| formula | symmetry | system | experiment | method | remark | result |
|---|---|---|---|---|---|---|
| TaNb2VN4 | P-6m2 | neutral Ta-on-V antisite, 32-atom cell | - | r²SCAN+rVV10 | - | DOS within ~0.4 eV of E$_F$ 0.123 states/eV per atom |
| WVNb$_2$C$_3$ | R3m, #160 | neutral Nb$_{\mathrm{i}}$ center, 28-atom cell, from the pure elements | - | WC | doubtful: it includes the strain energy of another functional's geometry | E$_{form}$ 4.0 eV |
| Y2CoAl | P4/mmm | - | - | DFT (PBEsol) | - | bulk modulus B$_0$ 77 GPa |
| Mo$_3$WNb | I4mm, #107 | - | - | HSE06 hybrid DFT | - | computed E$_{gap}$ 0.0 eV |
| ordered ScTe$_{0.5}$S$_{0.5}$ | R3m, #160 | neutral V$_{\mathrm{S}}$ center, 28-atom cell | - | r2SCAN meta-GGA | - | DOS within ~0.4 eV of E$_F$ 0.463 states/eV per atom |
| Mo$_5$W$_2$ | I4/mmm, #139 | - | - | DFT (PBEsol) | without LO-TO splitting | highest-frequency Γ mode without LO–TO splitting 263 cm-1 |
| layered LiMoO2 | R-3m | - | a = 2.866, c = 15.474 Å (neutron powder diffraction) | r2SCAN meta-GGA | - | a 2.768 Å; unit-cell parameter c 16.07 Å |
| ZnCaO$_2$ | P3$_1$21, #152 | Ag$_{\mathrm{Zn}}$ center, 1 in 9 | - | r²SCAN+D4 | - | substitutional energy 3.7 eV |